Relaxed structures from a DFT study of interstitial Pt in Si2CN4 (Aea2)

They can include metastable forms and reference structures, such as a clean host or a free molecule. Learned potentials proposed many of the starting structures, and made any amorphous part.

A periodic cell (C12N48PtSi24, charge -3, atomic moments summing to 0.7 μB), relaxed in r2SCAN with forces of up to 0.16 eV/Å left:
85
Lattice="10.9346 0 0 5.4673 -6.963 -7.2743 5.4673 6.963 -7.2743" pbc="T T T"
C 10.945 -0.008 -14.314
C 16.391 0.022 -14.305
N 19.349 -1.19 -11.859
C 13.671 -0.019 -11.89
C 19.129 -0.007 -11.924
N 13.56 1.184 -11.885
N 18.905 1.175 -11.937
N 13.781 -1.221 -11.837
Si 7.671 -4.185 -9.695
Si 13.13 -4.115 -9.679
Si 10.387 -2.799 -9.706
Si 15.867 -2.812 -9.703
Si 16.949 2.848 -9.702
Si 11.45 2.868 -9.695
Si 14.207 4.178 -9.704
Si 8.716 4.25 -9.711
N 16.259 -1.174 -9.491
C 10.926 0.035 -9.454
C 16.43 0.019 -9.473
N 10.772 -1.163 -9.445
N 11.068 1.232 -9.42
N 16.622 1.208 -9.413
N 8.874 -3.143 -8.954
N 11.61 -3.752 -8.941
N 17.079 -3.765 -8.938
N 14.337 -3.107 -8.941
N 7.511 3.232 -8.943
N 12.952 3.274 -8.949
N 10.232 3.83 -8.939
N 15.71 3.78 -8.94
Si 5.991 -4.139 -7.269
Si 11.465 -4.111 -7.266
Si 8.725 -2.818 -7.273
N 13.508 1.184 -7.311
Si 7.665 2.832 -7.279
Si 13.131 2.806 -7.284
Si 15.876 4.123 -7.258
Si 10.397 4.156 -7.259
Si 14.195 -2.723 -7.242
C 8.201 0.005 -7.059
N 8.07 1.203 -7.082
N 5.604 -5.772 -6.991
N 11.122 -5.752 -7.021
N 8.329 -1.192 -7.019
N 5.334 5.757 -7.013
N 10.743 5.794 -6.964
N 13.849 -1.129 -6.897
C 13.661 0.12 -6.648
N 7.512 -3.787 -6.516
N 12.978 -3.748 -6.524
N 10.236 -3.171 -6.523
N 15.709 -3.178 -6.525
N 6.15 3.148 -6.515
N 11.62 3.198 -6.521
N 8.879 3.787 -6.511
N 14.355 3.788 -6.518
Si 13.144 -4.128 -4.851
Si 7.694 -4.136 -4.84
Si 4.967 -2.788 -4.84
Si 10.442 -2.724 -4.848
Si 5.935 2.683 -4.839
Si 11.453 2.74 -4.842
Si 8.703 4.1 -4.831
Si 14.196 4.123 -4.838
Pt 13.656 -0.339 -4.656
N 5.485 -1.219 -4.565
N 10.78 -1.138 -4.639
C 11.48 -0.051 -4.643
C 4.933 -0.04 -4.63
N 5.489 1.118 -4.649
N 11.012 1.16 -4.621
N 6.168 -3.828 -4.106
N 11.625 -3.789 -4.103
N 3.464 -3.26 -4.076
N 8.912 -3.164 -4.095
N 7.48 3.129 -4.09
N 12.96 3.212 -4.089
N 4.786 3.792 -4.1
N 10.229 3.772 -4.096
C 2.705 0.102 -2.674
N 2.869 -1.112 -2.211
N 8.453 -1.138 -2.159
C 8.247 0.048 -2.164
N 8.05 1.235 -2.066
N 2.559 1.201 -2.025

A periodic cell (C12N48PtSi24, charge -3, atomic moments summing to 0.5 μB), relaxed in r2SCAN with forces of up to 0.20 eV/Å left:
85
Lattice="10.9346 0 0 5.4673 -6.963 -7.2743 5.4673 6.963 -7.2743" pbc="T T T"
C 10.916 0.003 -14.281
C 16.29 0.073 -14.346
C 13.738 0 -11.85
C 19.107 -0.021 -11.871
N 13.973 -1.188 -11.818
N 19.232 -1.221 -11.844
N 13.504 1.187 -11.837
N 18.984 1.177 -11.83
Si 7.635 -4.167 -9.681
Si 15.836 -2.897 -9.687
Si 10.357 -2.768 -9.675
Si 16.914 2.767 -9.686
Si 11.51 2.891 -9.675
Si 8.707 4.117 -9.686
Si 14.25 4.262 -9.703
Si 13.114 -4.149 -9.626
N 16.315 -1.263 -9.595
N 10.622 -1.107 -9.459
C 16.432 -0.067 -9.501
C 10.909 0.066 -9.457
N 16.588 1.126 -9.383
N 11.169 1.243 -9.428
N 17.064 -3.825 -8.902
N 11.591 -3.681 -8.922
N 8.844 -3.175 -8.935
N 14.324 -3.12 -8.904
N 7.507 3.134 -8.926
N 13.001 3.289 -8.93
N 15.724 3.735 -8.918
N 10.23 3.8 -8.937
Si 11.443 -4.098 -7.26
Si 15.853 4.131 -7.259
Si 10.385 4.187 -7.26
Si 5.943 -4.128 -7.22
Si 8.705 -2.827 -7.249
Si 14.092 -2.631 -7.206
Si 7.657 2.819 -7.241
Si 13.124 2.756 -7.24
N 10.66 5.843 -7.089
N 10.936 -5.695 -6.985
N 8.258 -1.203 -7.021
C 8.165 -0.002 -7.008
N 8.051 1.198 -6.957
N 5.351 5.762 -7.002
N 5.565 -5.76 -6.921
N 13.633 -1.124 -6.866
N 13.376 1.198 -6.871
N 7.492 -3.802 -6.499
N 12.971 -3.842 -6.52
N 10.219 -3.135 -6.529
N 15.681 -3.112 -6.507
N 6.146 3.179 -6.49
N 11.619 3.308 -6.51
N 8.865 3.806 -6.506
N 14.351 3.793 -6.508
C 12.994 -0.017 -6.445
C 11.897 -0.105 -5.459
Si 10.544 -2.663 -4.871
N 11.474 -1.27 -4.862
N 11.217 0.972 -4.875
Si 11.47 2.651 -4.908
Si 13.111 -4.157 -4.848
Si 7.723 -4.107 -4.814
Si 4.915 -2.797 -4.832
Si 5.978 2.84 -4.809
Si 8.747 4.097 -4.808
Si 14.157 4.113 -4.84
C 5.415 0.022 -4.561
N 5.575 1.217 -4.564
N 5.256 -1.172 -4.486
N 11.594 -3.857 -4.081
N 6.18 -3.741 -4.089
N 3.416 -3.218 -4.075
N 8.955 -3.127 -4.113
N 12.955 3.144 -4.077
N 7.479 3.207 -4.056
N 10.219 3.584 -4.068
N 4.753 3.816 -4.077
Pt 10.065 -0.191 -3.569
C 8.567 0.284 -2.436
N 8.672 -1.037 -2.231
C 2.696 -0.027 -2.17
N 2.836 -1.224 -2.135
N 2.577 1.173 -2.123
N 7.766 1.177 -1.985

A periodic cell (C12N48PtSi24, charge -4), relaxed in r2SCAN with forces of up to 0.21 eV/Å left:
85
Lattice="10.9346 0 0 5.4673 -6.963 -7.2743 5.4673 6.963 -7.2743" pbc="T T T"
C 10.951 -0.035 -14.268
Pt 15.191 0.35 -13.277
C 13.831 -0.189 -12.07
N 19.329 -1.179 -11.99
C 19.014 -0.019 -11.982
N 13.7 1.142 -11.956
N 18.689 1.139 -11.929
N 13.374 -1.275 -11.54
Si 7.775 -4.268 -9.761
Si 8.746 4.28 -9.765
Si 13.103 -4.315 -9.663
Si 15.887 -2.864 -9.676
Si 10.369 -2.787 -9.726
Si 11.431 2.832 -9.688
Si 16.902 2.891 -9.658
Si 14.053 4.266 -9.596
C 10.777 0.044 -9.475
N 16.252 -1.197 -9.387
N 10.542 -1.131 -9.432
C 16.418 0.006 -9.429
N 10.954 1.233 -9.439
N 16.601 1.207 -9.405
N 17.134 -3.869 -8.966
N 11.651 -3.609 -8.965
N 12.981 3.012 -8.956
N 14.386 -3.309 -8.936
N 8.867 -3.169 -8.939
N 7.481 3.328 -8.924
N 10.231 3.819 -8.937
N 15.649 3.835 -8.923
N 11.245 -5.779 -7.288
Si 6.025 -4.162 -7.267
Si 11.484 -4.112 -7.335
Si 14.224 -2.858 -7.284
Si 8.72 -2.802 -7.274
Si 13.073 2.786 -7.261
Si 7.696 2.921 -7.255
Si 10.416 4.328 -7.298
Si 15.861 4.098 -7.233
N 10.894 5.985 -7.187
N 13.891 -1.192 -7.144
C 8.261 0.066 -7.075
N 8.174 1.273 -7.104
N 5.678 -5.805 -6.969
N 8.372 -1.14 -7.02
C 13.606 -0.026 -7.039
N 13.299 1.135 -6.894
N 5.274 5.74 -6.948
N 7.514 -3.757 -6.496
N 12.956 -3.715 -6.497
N 10.234 -3.185 -6.506
N 15.732 -3.191 -6.518
N 6.142 3.103 -6.49
N 11.583 3.276 -6.524
N 14.344 3.692 -6.515
N 8.877 3.948 -6.488
Si 11.403 2.918 -4.852
Si 14.191 4.127 -4.86
Si 7.704 -4.2 -4.811
Si 13.075 -4.146 -4.84
Si 4.923 -2.779 -4.806
Si 10.347 -2.781 -4.82
Si 5.906 2.61 -4.78
Si 8.576 4.181 -4.756
N 10.735 -1.129 -4.644
C 10.882 0.07 -4.642
N 11.03 1.268 -4.614
N 5.127 -1.189 -4.462
N 5.343 1.116 -4.438
N 6.161 -3.813 -4.094
N 11.583 -3.721 -4.065
N 3.432 -3.36 -4.088
N 7.496 2.964 -4.099
N 12.903 3.285 -4.102
N 4.778 3.834 -4.124
N 10.177 3.853 -4.086
N 8.835 -3.093 -4.043
C 4.771 0.002 -4.039
C 3.514 0.068 -2.952
N 3.063 1.259 -2.651
N 3.015 -1.05 -2.462
N 7.832 1.049 -1.973
N 7.912 -1.292 -1.761
C 7.407 -0.099 -1.506
C 6.177 0.004 -0.472

A periodic cell (C12N48PtSi24, charge -1, atomic moments summing to 0.7 μB), relaxed in r2SCAN with forces of up to 0.29 eV/Å left:
85
Lattice="10.9346 0 0 5.4673 -6.963 -7.2743 5.4673 6.963 -7.2743" pbc="T T T"
C 10.888 0.026 -14.291
C 13.692 -0.004 -11.891
C 19.118 -0.03 -11.855
N 13.556 1.193 -11.882
N 13.828 -1.201 -11.836
N 19.262 -1.227 -11.808
N 18.984 1.169 -11.831
Si 7.618 -4.198 -9.682
Si 13.132 -4.186 -9.684
Si 10.375 -2.883 -9.689
Si 15.839 -2.832 -9.682
Si 11.488 2.747 -9.698
Si 16.901 2.805 -9.686
Si 8.727 4.074 -9.693
Si 14.189 4.215 -9.69
C 10.97 -0.074 -9.466
C 16.396 -0.018 -9.454
N 10.651 -1.235 -9.428
N 16.249 -1.213 -9.43
N 11.298 1.086 -9.446
N 16.55 1.176 -9.417
N 11.608 -3.809 -8.938
N 17.053 -3.799 -8.925
N 8.863 -3.266 -8.937
N 14.321 -3.15 -8.933
N 7.481 3.167 -8.944
N 12.967 3.219 -8.941
N 10.196 3.592 -8.938
N 15.694 3.764 -8.935
Si 11.452 -4.215 -7.265
Si 8.721 -2.846 -7.272
Si 14.17 -2.801 -7.252
Si 7.666 2.823 -7.265
Si 13.137 2.841 -7.272
Si 10.418 4.128 -7.306
Si 15.869 4.157 -7.27
N 10.904 5.737 -7.28
Si 5.956 -4.126 -7.24
N 8.364 -1.202 -7.054
C 8.214 -0.004 -7.064
N 13.753 -1.185 -6.973
C 13.644 0.016 -7.03
N 8.076 1.195 -7.031
N 13.524 1.215 -7.031
N 5.316 5.788 -7.016
N 11.1 -5.825 -6.897
N 5.537 -5.737 -6.939
N 7.486 -3.783 -6.513
N 12.97 -3.798 -6.513
N 10.231 -3.216 -6.525
N 15.705 -3.106 -6.494
N 6.164 3.209 -6.517
N 11.618 3.168 -6.51
N 8.894 3.803 -6.527
N 14.351 3.8 -6.509
Si 10.391 -2.843 -4.854
Si 5.989 2.762 -4.855
Si 7.667 -4.152 -4.84
Si 13.118 -4.173 -4.846
Si 4.938 -2.798 -4.797
N 5.606 1.127 -4.839
Si 11.44 2.797 -4.843
Si 8.717 4.132 -4.842
Si 14.183 4.113 -4.826
N 10.822 -1.223 -4.639
C 10.923 -0.022 -4.637
N 11.04 1.177 -4.596
N 5.371 -1.225 -4.35
C 5.565 0.036 -4.225
N 6.135 -3.851 -4.101
N 11.602 -3.812 -4.089
N 3.399 -3.195 -4.099
N 8.872 -3.167 -4.096
N 12.959 3.134 -4.086
N 7.498 3.167 -4.095
N 4.76 3.728 -4.089
N 10.232 3.774 -4.087
N 8.579 -1.112 -2.171
Pt 5.841 -0.478 -2.236
C 2.698 -0.062 -2.165
C 7.905 -0.038 -2.191
N 2.41 1.107 -2.157
N 3 -1.233 -2.111
N 8.154 1.207 -2.148
C 5.599 0.028 -0.227

A periodic cell (C12N48PtSi24, charge -3, atomic moments summing to 0.5 μB), relaxed in r2SCAN with forces of up to 0.18 eV/Å left:
85
Lattice="10.9346 0 0 5.4673 -6.963 -7.2743 5.4673 6.963 -7.2743" pbc="T T T"
C 10.973 -0.031 -14.276
C 16.344 -0.009 -14.255
N 13.764 -1.273 -11.986
N 19.461 -1.116 -11.864
C 13.652 -0.076 -11.903
C 19.176 0.058 -11.863
N 13.502 1.119 -11.794
N 18.918 1.235 -11.835
Si 7.699 -4.112 -9.669
Si 10.44 -2.841 -9.655
Si 14.23 4.123 -9.665
Si 8.765 4.175 -9.663
Si 13.205 -4.136 -9.625
Si 15.991 -2.641 -9.612
Si 16.958 2.743 -9.646
Si 11.493 2.805 -9.647
N 10.877 -1.216 -9.425
C 10.982 -0.016 -9.412
N 11.107 1.183 -9.36
N 16.464 -1.138 -9.271
N 16.708 1.187 -9.266
N 17.107 -3.857 -8.925
N 11.655 -3.813 -8.904
N 8.928 -3.158 -8.935
N 14.4 -3.118 -8.912
N 13.002 3.17 -8.897
N 7.529 3.296 -8.915
N 10.284 3.788 -8.91
N 15.731 3.781 -8.915
C 17.099 -0.028 -8.848
C 7.265 -0.115 -7.866
Si 6.033 -4.168 -7.252
Si 8.605 -2.682 -7.281
N 7.699 -1.276 -7.273
N 7.934 0.965 -7.274
Si 7.677 2.642 -7.312
Si 11.423 -4.116 -7.219
Si 14.23 -2.805 -7.237
Si 13.171 2.831 -7.216
Si 10.401 4.088 -7.214
Si 15.925 4.102 -7.248
N 11.105 -5.783 -6.962
C 13.731 0.013 -6.966
N 13.573 1.207 -6.978
N 5.382 5.733 -6.988
N 10.646 5.765 -6.953
N 5.627 -5.796 -6.947
N 13.886 -1.181 -6.885
N 7.55 -3.866 -6.487
N 12.966 -3.749 -6.494
N 15.729 -3.227 -6.48
N 10.189 -3.134 -6.519
N 6.192 3.135 -6.481
N 11.669 3.198 -6.462
N 8.928 3.58 -6.473
N 14.396 3.805 -6.482
Pt 9.085 -0.195 -5.962
Si 7.701 -4.205 -4.818
Si 13.105 -4.08 -4.805
Si 4.974 -2.856 -4.817
Si 10.366 -2.706 -4.833
C 10.58 0.278 -4.831
Si 6.045 2.786 -4.811
Si 11.501 2.805 -4.758
Si 8.779 4.057 -4.817
Si 14.258 4.186 -4.807
N 10.484 -1.045 -4.629
C 5.519 -0.037 -4.577
N 5.385 -1.235 -4.548
N 5.631 1.164 -4.523
N 11.388 1.17 -4.387
N 6.173 -3.842 -4.058
N 11.612 -3.687 -4.062
N 3.45 -3.17 -4.067
N 8.89 -3.234 -4.051
N 13.022 3.276 -4.053
N 4.836 3.779 -4.067
N 7.551 3.127 -4.033
N 10.291 3.834 -4.035
N 3.039 -1.133 -2.199
C 2.861 0.058 -2.201
N 8.33 -1.209 -2.126
C 8.235 -0.006 -2.134
N 8.119 1.195 -2.051
N 2.729 1.251 -2.132

A periodic cell (C12N48PtSi24, charge -1, atomic moments summing to 0.7 μB), relaxed in r2SCAN with forces of up to 0.27 eV/Å left:
85
Lattice="10.9346 0 0 5.4673 -6.963 -7.2743 5.4673 6.963 -7.2743" pbc="T T T"
C 16.412 -0.013 -14.356
C 11.045 0.055 -13.945
Pt 11.329 -0.469 -11.959
N 14.072 -1.1 -11.891
C 13.392 -0.029 -11.916
C 19.12 -0.046 -11.882
N 18.837 1.125 -11.874
N 13.633 1.217 -11.88
N 19.418 -1.218 -11.829
C 11.086 0.036 -9.949
Si 10.437 -2.824 -9.753
Si 7.684 -4.127 -9.712
Si 13.153 -4.11 -9.719
Si 15.885 -2.795 -9.717
N 10.925 -1.216 -9.714
Si 11.472 2.758 -9.714
Si 16.913 2.848 -9.688
Si 8.742 4.13 -9.718
Si 14.19 4.173 -9.7
N 16.257 -1.164 -9.454
C 16.372 0.036 -9.463
N 11.121 1.148 -9.35
N 16.497 1.236 -9.394
N 11.634 -3.787 -8.955
N 17.116 -3.74 -8.963
N 14.37 -3.155 -8.955
N 8.915 -3.15 -8.974
N 7.507 3.192 -8.959
N 12.989 3.176 -8.963
N 10.251 3.757 -8.974
N 15.726 3.867 -8.944
N 5.616 -5.813 -7.274
Si 6.006 -4.18 -7.3
Si 11.46 -4.156 -7.287
Si 8.738 -2.815 -7.29
Si 14.198 -2.834 -7.274
Si 7.685 2.828 -7.286
Si 13.141 2.805 -7.294
Si 10.413 4.13 -7.302
Si 15.891 4.183 -7.248
C 8.246 0.015 -7.062
N 10.847 5.75 -7.09
N 11.061 -5.776 -7.034
N 8.398 -1.181 -7.022
N 13.797 -1.213 -6.99
C 13.669 -0.013 -7.031
N 8.095 1.21 -7.039
N 13.55 1.187 -6.999
N 5.386 5.758 -6.805
N 7.516 -3.775 -6.542
N 12.979 -3.818 -6.531
N 10.251 -3.178 -6.534
N 15.713 -3.21 -6.536
N 6.154 3.135 -6.549
N 11.624 3.161 -6.537
N 8.894 3.811 -6.543
N 14.352 3.788 -6.546
Si 7.683 -4.174 -4.859
Si 13.105 -4.183 -4.853
Si 4.928 -2.865 -4.859
Si 10.39 -2.821 -4.855
Si 6.039 2.766 -4.873
Si 11.454 2.817 -4.859
Si 14.211 4.09 -4.864
Si 8.742 4.226 -4.862
N 5.213 -1.221 -4.586
N 10.792 -1.201 -4.597
C 5.52 -0.057 -4.637
C 10.946 -0.006 -4.626
N 5.837 1.105 -4.631
N 11.107 1.187 -4.593
N 6.16 -3.795 -4.114
N 11.606 -3.784 -4.097
N 3.414 -3.248 -4.11
N 8.873 -3.142 -4.105
N 7.518 3.231 -4.113
N 12.968 3.179 -4.116
N 4.748 3.61 -4.112
N 10.245 3.774 -4.108
N 2.921 -1.189 -2.22
N 8.313 -1.172 -2.15
C 2.764 0.008 -2.233
C 8.195 0.027 -2.207
N 2.618 1.206 -2.202
N 8.065 1.225 -2.209

A periodic cell (C24N96PtSi48, charge +2), relaxed in r2SCAN:
169
Lattice="0 -13.9259 0 0 0 -14.5487 10.9346 -6.963 -7.2743" pbc="T T T"
N 10.771 -8.148 -21.6
N 10.22 -17.093 -21.093
Si 7.668 -18.11 -19.404
Si 10.342 -16.701 -19.43
Si 8.712 -9.821 -19.413
N 10.702 -14.977 -19.247
C 8.265 -6.99 -19.15
N 8.451 -8.182 -19.109
N 8.101 -5.795 -19.128
N 8.86 -17.078 -18.658
N 7.492 -10.77 -18.658
N 10.201 -10.28 -18.638
Si 8.697 -16.783 -16.959
Si 7.668 -11.14 -16.984
Si 4.932 -9.84 -17.021
Si 10.397 -9.808 -16.977
Si 5.981 -4.208 -16.981
N 5.272 -8.209 -16.76
N 10.809 -8.173 -16.809
C 5.431 -7.014 -16.76
N 8.337 -15.161 -16.671
C 8.185 -13.965 -16.728
N 8.046 -12.767 -16.73
N 5.573 -5.819 -16.683
N 3.422 -10.228 -16.265
N 7.495 -17.785 -16.224
N 10.215 -17.154 -16.226
N 6.155 -10.773 -16.237
N 8.893 -10.176 -16.225
N 4.775 -3.21 -16.242
Si 4.948 -16.701 -14.594
Si 5.98 -11.105 -14.562
Si 3.277 -9.788 -14.631
N 2.916 -8.087 -14.608
Si 7.619 -18.146 -14.545
Si 10.363 -16.813 -14.543
Si 0.528 -11.1 -14.541
Si 8.741 -9.843 -14.541
Si 2.242 -4.076 -14.544
N 5.399 -15.096 -14.378
C 2.838 -6.923 -14.397
N 10.698 -15.181 -14.263
C 0.041 -13.921 -14.29
C 5.447 -13.892 -14.344
N 8.405 -8.21 -14.274
C 8.143 -7.034 -14.281
N 0.261 -12.736 -14.188
N 5.489 -12.689 -14.249
N 7.86 -5.86 -14.215
N 2.789 -5.711 -14.076
N 6.108 -17.707 -13.807
N 8.856 -17.21 -13.8
N 7.498 -10.797 -13.803
N 2.029 -10.61 -13.8
N 10.25 -10.241 -13.8
N 4.777 -10.071 -13.821
N 0.707 -3.773 -13.812
N 3.417 -3.054 -13.803
Si 8.673 -16.864 -12.126
Si 7.65 -11.203 -12.134
Si 2.214 -10.912 -12.12
Si 10.409 -9.886 -12.12
Si 4.978 -9.749 -12.143
Si 5.893 -4.108 -12.143
Si 0.591 -4.04 -12.132
Si 3.294 -2.586 -12.143
N 3.068 -14.864 -11.966
C 0.256 -6.93 -11.968
C 5.316 -6.927 -11.984
Pt 2.933 -5.834 -12.014
N 5.056 -5.701 -11.982
C 8.096 -14.052 -11.892
C 2.851 -13.682 -11.903
N 7.933 -12.854 -11.895
N 5.505 -8.103 -11.935
C 10.924 -7.067 -11.915
N 0.831 -5.811 -11.93
N 8.243 -15.25 -11.832
N 2.659 -12.499 -11.785
N 10.764 -8.26 -11.847
N 7.437 -17.878 -11.396
N 10.197 -17.222 -11.392
N 6.138 -10.753 -11.383
N 0.692 -10.578 -11.382
N 8.893 -10.271 -11.383
N 3.425 -9.893 -11.382
N 4.766 -3.068 -11.36
N 2.001 -3.426 -11.336
N 2.793 -5.661 -9.933
Si 7.615 -18.169 -9.697
Si 10.368 -16.833 -9.727
Si 4.957 -16.691 -9.663
Si 0.53 -11.079 -9.733
Si 5.983 -11.092 -9.695
Si 8.747 -9.864 -9.721
Si 3.284 -9.701 -9.667
Si 2.224 -3.967 -9.714
C 0.05 -13.939 -9.582
N 0.242 -12.745 -9.598
C 2.854 -6.858 -9.575
N 10.713 -15.197 -9.485
C 10.917 -14.011 -9.46
N 8.389 -8.233 -9.486
C 8.159 -7.053 -9.472
C 5.449 -13.892 -9.42
N 5.526 -12.691 -9.427
N 7.913 -5.872 -9.403
N 5.366 -15.093 -9.349
N 2.95 -8.018 -9.312
N 6.117 -17.741 -8.952
N 8.854 -17.202 -8.975
N 7.512 -10.798 -8.96
N 2.037 -10.662 -8.976
N 10.262 -10.208 -8.959
N 4.796 -10.07 -8.951
N 0.703 -3.819 -8.955
N 3.435 -3.109 -8.904
Si 8.689 -16.79 -7.311
Si 2.194 -11.109 -7.309
Si 7.675 -11.149 -7.284
Si 10.394 -9.778 -7.303
Si 0.551 -4.212 -7.276
Si 5.971 -4.17 -7.268
N 2.584 -12.74 -7.152
Si 4.947 -9.793 -7.248
Si 3.261 -2.801 -7.214
N 8.303 -15.164 -7.073
C 8.19 -13.964 -7.068
C 0.002 -7.039 -7.06
N 0.257 -5.859 -7.091
C 2.72 -13.932 -7.05
N 8.091 -12.763 -6.995
C 5.444 -6.984 -6.998
N 5.54 -5.784 -7.025
N 2.852 -15.124 -6.899
N 5.333 -8.184 -6.918
N 7.499 -17.764 -6.532
N 0.673 -10.802 -6.549
N 6.153 -10.802 -6.544
N 3.411 -10.162 -6.543
N 8.889 -10.158 -6.542
N 2.059 -3.836 -6.527
N 4.786 -3.173 -6.511
Si 0.504 -11.201 -4.879
Si 5.992 -11.169 -4.871
Si 3.236 -9.847 -4.858
Si 2.216 -4.22 -4.851
Si 4.941 -16.786 -4.829
N 0.148 -12.834 -4.653
C 5.483 -13.987 -4.583
N 5.655 -12.796 -4.608
N 2.854 -8.234 -4.553
C 2.731 -7.036 -4.608
N 2.608 -5.837 -4.598
N 5.317 -15.178 -4.491
N 6.15 -17.784 -4.106
N 2.016 -10.829 -4.125
N 4.76 -10.217 -4.132
N 0.696 -3.889 -4.095
N 3.419 -3.235 -4.106
Si 2.176 -11.187 -2.451
Si 0.538 -4.241 -2.417
Si 3.257 -2.87 -2.441
C 2.686 -14.001 -2.186
N 2.534 -12.807 -2.169
N 2.827 -15.198 -2.134
N 0.192 -5.861 -2.086
N 0.674 -10.8 -1.679
N 2.07 -3.883 -1.676

A periodic cell (C24N96PtSi48), relaxed in r2SCAN with forces of up to 0.12 eV/Å left:
169
Lattice="0 -13.9259 0 0 0 -14.5487 10.9346 -6.963 -7.2743" pbc="T T T"
C 10.92 -20.87 -21.587
N 10.752 -8.137 -21.566
N 10.256 -17.087 -21.072
Si 7.677 -18.069 -19.395
Si 10.412 -16.727 -19.396
Si 8.719 -9.779 -19.397
C 10.933 -13.902 -19.158
C 8.195 -6.962 -19.155
N 10.772 -15.097 -19.128
N 8.338 -8.158 -19.124
N 8.052 -5.766 -19.123
N 6.161 -17.717 -18.642
N 8.897 -17.099 -18.649
N 7.514 -10.761 -18.648
N 10.234 -10.124 -18.643
Si 8.738 -16.745 -16.971
Si 7.673 -11.112 -16.97
Si 4.938 -9.802 -16.987
Si 10.394 -9.767 -16.967
Si 6.008 -4.161 -16.968
N 8.355 -15.125 -16.696
C 8.203 -13.93 -16.729
N 8.049 -12.735 -16.7
N 5.259 -8.167 -16.706
N 10.771 -8.143 -16.705
C 5.454 -6.978 -16.737
N 5.642 -5.788 -16.711
N 7.523 -17.72 -16.221
N 10.256 -17.098 -16.227
N 6.162 -10.744 -16.227
N 3.446 -10.228 -16.243
N 8.885 -10.14 -16.221
N 4.782 -3.2 -16.214
Si 3.261 -9.799 -14.592
N 2.695 -8.193 -14.606
Si 7.675 -18.074 -14.542
Si 4.939 -16.743 -14.543
Si 10.412 -16.749 -14.55
Si 0.536 -11.095 -14.546
Si 5.984 -11.088 -14.55
Si 8.719 -9.787 -14.544
Si 2.156 -4.128 -14.548
N 5.273 -15.105 -14.294
N 10.786 -15.125 -14.281
C 5.424 -13.907 -14.317
N 0.154 -12.715 -14.27
N 5.567 -12.71 -14.284
N 8.35 -8.162 -14.286
C 2.72 -7.013 -14.331
C 8.188 -6.968 -14.302
N 8.026 -5.774 -14.261
N 2.4 -5.808 -14.197
N 6.173 -17.686 -13.78
N 8.903 -17.118 -13.799
N 7.504 -10.76 -13.798
N 2.055 -10.74 -13.8
N 4.781 -10.073 -13.81
N 10.236 -10.147 -13.801
N 0.667 -3.747 -13.79
N 3.406 -3.188 -13.8
Pt 3.985 -5.891 -12.866
Si 8.745 -16.762 -12.123
Si 2.228 -11.074 -12.123
Si 7.664 -11.135 -12.125
Si 4.981 -9.767 -12.113
Si 10.391 -9.795 -12.125
Si 6.01 -4.158 -12.105
Si 0.52 -4.117 -12.114
Si 3.271 -2.798 -12.114
N 2.921 -15.09 -11.876
N 8.376 -15.14 -11.857
C 2.766 -13.894 -11.889
C 8.232 -13.945 -11.896
N 8.093 -12.748 -11.876
N 10.775 -8.173 -11.857
C 5.385 -7.029 -11.916
C 10.933 -6.978 -11.896
N 0.156 -5.744 -11.854
N 2.615 -12.698 -11.845
N 5.609 -8.233 -11.732
N 5.676 -5.801 -11.686
N 7.527 -17.721 -11.366
N 10.26 -17.121 -11.377
N 6.133 -10.843 -11.392
N 0.705 -10.729 -11.38
N 3.433 -10.073 -11.389
N 8.875 -10.149 -11.378
N 2.029 -3.735 -11.362
N 4.789 -3.166 -11.367
Si 7.676 -18.087 -9.693
Si 4.941 -16.751 -9.685
Si 10.408 -16.763 -9.702
Si 0.542 -11.095 -9.707
Si 5.994 -11.132 -9.704
Si 3.28 -9.758 -9.701
Si 8.724 -9.792 -9.703
Si 2.193 -4.13 -9.693
C 0 -13.913 -9.467
C 10.923 -13.941 -9.459
C 8.205 -6.978 -9.451
C 2.729 -6.948 -9.455
N 5.315 -15.134 -9.396
N 10.755 -15.132 -9.449
C 5.468 -13.939 -9.419
N 0.165 -12.719 -9.444
N 5.62 -12.745 -9.373
N 8.381 -8.169 -9.403
N 2.907 -8.139 -9.401
N 2.547 -5.757 -9.439
N 8.042 -5.785 -9.429
N 7.509 -10.763 -8.956
N 2.058 -10.737 -8.963
N 4.788 -10.143 -8.957
N 10.245 -10.144 -8.952
N 6.162 -17.719 -8.944
N 8.896 -17.121 -8.947
N 0.678 -3.772 -8.946
N 3.421 -3.18 -8.944
Si 8.738 -16.746 -7.276
Si 2.213 -11.11 -7.289
Si 7.668 -11.113 -7.279
Si 4.942 -9.788 -7.28
Si 10.38 -9.76 -7.28
Si 6.006 -4.153 -7.269
Si 0.526 -4.145 -7.273
Si 3.266 -2.825 -7.267
N 2.891 -15.126 -7.002
N 8.358 -15.123 -7.015
C 2.736 -13.931 -7.044
C 8.208 -13.928 -7.041
N 2.58 -12.736 -7.024
N 8.06 -12.732 -7.004
N 5.323 -8.167 -7.003
C 0.005 -6.967 -7.041
C 5.478 -6.972 -7.031
N 0.159 -5.772 -7.014
N 5.633 -5.777 -6.996
N 7.522 -17.712 -6.521
N 0.698 -10.757 -6.536
N 6.153 -10.764 -6.531
N 3.425 -10.144 -6.533
N 8.874 -10.13 -6.527
N 2.043 -3.793 -6.522
N 4.781 -3.19 -6.52
Si 0.538 -11.124 -4.861
Si 6.002 -11.123 -4.856
Si 3.267 -9.798 -4.856
Si 4.936 -16.76 -4.843
Si 2.192 -4.162 -4.849
N 5.295 -15.132 -4.572
C 5.459 -13.938 -4.606
N 0.157 -12.747 -4.6
N 5.622 -12.744 -4.579
N 2.873 -8.178 -4.582
C 2.718 -6.983 -4.614
N 2.561 -5.788 -4.585
N 2.057 -10.781 -4.112
N 4.787 -10.148 -4.115
N 0.675 -3.803 -4.099
N 3.421 -3.208 -4.097
Si 2.201 -11.149 -2.438
Si 0.516 -4.164 -2.426
Si 3.267 -2.854 -2.422
C 2.7 -13.974 -2.19
N 2.524 -12.784 -2.172
N 2.867 -15.168 -2.145
N 0.152 -5.784 -2.134
N 0.699 -10.753 -1.677
N 2.042 -3.826 -1.676
